Sr2HgSbAs (Cmc2_1, No. 36); r²SCAN+rVV10; atomic volume: 31 Å^3/atom
Ba4SbP (P4/mmm, No. 123); r²SCAN+rVV10; atomic volume: 41 Å^3/atom
Bi12O16(PO4) (I23, No. 197); DFT (r2SCAN); atomic volume: 16 Å^3/atom
C10H10Br4Cl2CuN2 (C2/c, No. 15); r²SCAN+rVV10; atomic volume: 15 Å^3/atom
TlPb2TaO6 (C2/m); DFT (r2SCAN); atomic volume: 14 Å^3/atom
La6Co2Au (Immm, No. 71); DFT (r2SCAN); atomic volume: 28 Å^3/atom
Np2H2I3Cl (P3m1); r²SCAN+rVV10; atomic volume: 26 Å^3/atom
CaLaTe2 (P4/mmm, No. 123); r²SCAN+rVV10; atomic volume: 33 Å^3/atom
Rb6SnCl8 (R-3, No. 148); r²SCAN+rVV10; atomic volume: 33 Å^3/atom
Ta2Be3Al (P6_3/mmc, No. 194); DFT (r2SCAN); atomic volume: 12 Å^3/atom
HfTi2 (P-62m, No. 189); DFT (r2SCAN); atomic volume: 19 Å^3/atom
YbSnI4 (P2/m, No. 10); r²SCAN+rVV10; atomic volume: 40 Å^3/atom
Ca3Ni4Al7 (C2/m, No. 12); DFT (r2SCAN); atomic volume: 17 Å^3/atom
Ba4Ag3 (R-3m); DFT (r2SCAN); atomic volume: 39 Å^3/atom
FeGaTeO6 (P-31c); r²SCAN+U; atomic volume: 11 Å^3/atom
AuBrF2 (Pnna, No. 52); r²SCAN+rVV10; atomic volume: 19 Å^3/atom
C18H28N4O8 (P-1, No. 2); r²SCAN+rVV10; atomic volume: 9 Å^3/atom
C10H4I2 (P2_1/c, No. 14); r²SCAN+rVV10; atomic volume: 15 Å^3/atom [measured: volume 16.22 Å³/atom (293 K, diffraction)]
Na5Eu4Si4O16F (I-4, No. 82); DFT (r2SCAN); atomic volume: 13 Å^3/atom
AgMn4O8 (C2/m, No. 12); r²SCAN+U; atomic volume: 13 Å^3/atom
K2PuHfS4 (P2/m, No. 10); DFT (r2SCAN); atomic volume: 25 Å^3/atom
InGa2 (Imma, No. 74); DFT (r2SCAN); atomic volume: 21 Å^3/atom
Sm2UO6 (Immm, No. 71); DFT (r2SCAN); atomic volume: 13 Å^3/atom
MgRh2CuB (P4/mmm, No. 123); DFT (r2SCAN); atomic volume: 13 Å^3/atom
MgHf2CoIr2Al2 (P-4m2, No. 115); DFT (r2SCAN); atomic volume: 16 Å^3/atom
AuSnGeAs (R3m, No. 160); r²SCAN+rVV10; atomic volume: 25 Å^3/atom
RaFeCl4 (I4_122, No. 98); r²SCAN+U+rVV10; atomic volume: 34 Å^3/atom
Ti2VO5 (Cmcm, No. 63); r²SCAN+U; atomic volume: 12 Å^3/atom
Cu3PdBr8 (C2/m, No. 12); r²SCAN+rVV10; atomic volume: 26 Å^3/atom
InSnPo (R-3m, No. 166); r²SCAN+rVV10; atomic volume: 37 Å^3/atom
FeRu5 (Amm2); DFT (r2SCAN); atomic volume: 13 Å^3/atom
Ti4SnC2P (P-6m2, No. 187); DFT (r2SCAN); atomic volume: 14 Å^3/atom